Au5Sn [C2/m, #12] by r2SCAN → volume 18 Å³/atom; vs expt.: Au5Sn (R32): volume 17.88 Å³/atom (diffraction)